Crystal & Symmetry & Theory & Average volume per atom [Å³/atom] & experiment \\
\hline
ordered Mg$_{1.5}$Zn$_{0.5}$Ga & Cmmm & r2SCAN meta-GGA & 18.1 & - \\
NaSr$_{2}$AcS$_{4}$ & P2/m & r2SCAN+rVV10 & 27.1 & - \\
TiV$_{5}$W$_{2}$ & I4/mmm & r2SCAN meta-GGA & 14.4 & - \\
C15H18F2O4 & P21 & r2SCAN+rVV10 & 8.5 & - \\
C28H20N4O10 & P-1 & r2SCAN+rVV10 & 9.2 & - \\
Sr$_{2}$La$_{2}$MgMnO$_{8}$ & C2/m & r2SCAN+U & 13.3 & - \\
Pt$_{3}$Cu$_{2}$Zn$_{4}$ & C2/m & r2SCAN meta-GGA & 13.7 & - \\
C$_{6}$H$_{10}$O$_{5}$ & C2 & r2SCAN+rVV10 & 7.9 & volume = 8.28 Å³/atom (120 K, diffraction) \\
C18H28MnN6O2S2 & P-1 & r2SCAN+rVV10 & 9.6 & - \\
Na$_{2}$ScInSe$_{4}$ & P2/m & r2SCAN meta-GGA & 23.6 & - \\
AgCoPdO$_{4}$ & Imma & r2SCAN+U & 11.2 & - \\
NaMn$_{6}$(P$_{3}$O$_{10}$)(P$_{2}$O$_{7}$)$_{2}$ & P2$_{1}$/m & r2SCAN+U & 11.8 & volume = 11.73 Å³/atom (293 K, diffraction) \\
Ca$_{2}$YPaN$_{4}$ & P2/m & r2SCAN meta-GGA & 15.2 & - \\
PdVS$_{2}$ & R3m & r2SCAN meta-GGA & 15.7 & - \\
K$_{2}$AgBr$_{3}$ & Pnma & r2SCAN+rVV10 & 31.0 & - \\
La$_{2}$CoPtGe$_{4}$ & Amm2 & r2SCAN meta-GGA & 20.3 & - \\
LaCrAl$_{4}$ & Pmma & r2SCAN meta-GGA & 19.4 & - \\
Ni$_{3}$Co$_{3}$S$_{8}$ & R$\bar{3}$m & r2SCAN meta-GGA & 15.2 & - \\
NpCu$_{4}$Al$_{8}$ & I4/mmm & r2SCAN meta-GGA & 15.0 & - \\
PbCo2(HPO4)(PO4)(OH)·H2O & P21/m & r2SCAN+U & 10.1 & volume = 10.02 Å³/atom (296 K, diffraction) \\
MnPd4Au3 & I4/mmm & r2SCAN meta-GGA & 15.8 & - \\
Nb13In3 & Amm2 & r2SCAN meta-GGA & 18.7 & - \\
Ta$_{4}$Mo$_{3}$ & I4/mmm & r2SCAN meta-GGA & 16.8 & - \\
Pt$_{3}$Sn$_{2}$ & Cmcm & r2SCAN meta-GGA & 18.9 & - \\
Sc$_{5}$MgPd$_{6}$ & Immm & r2SCAN meta-GGA & 17.6 & - \\
TiZn$_{3}$Ga$_{3}$ & R$\bar{3}$m & r2SCAN meta-GGA & 16.5 & - \\
K$_{2}$PtH$_{4}$ & P4$_{2}$/mnm & r2SCAN meta-GGA & 18.1 & - \\
Nb$_{2}$PS$_{10}$ & P2$_{1}$2$_{1}$2 & r2SCAN+rVV10 & 24.9 & volume = 24.67 Å³/atom (293 K, diffraction) \\
Li$_{3}$(N$_{2}$H$_{4}$)(BH$_{4}$)$_{3}$ & P2$_{1}$ & r2SCAN meta-GGA & 8.2 & volume = 8.70 Å³/atom (298 K, diffraction) \\
C$_{10}$H$_{8}$F$_{2}$O$_{2}$ & P1 & r2SCAN+rVV10 & 9.0 & volume = 9.74 Å³/atom (180 K, diffraction) \\
Ba2ScBi2 & Ibam & r2SCAN+rVV10 & 39.9 & - \\
BaV$_{4}$F$_{12}$ & I4/mmm & r2SCAN+U & 15.2 & - \\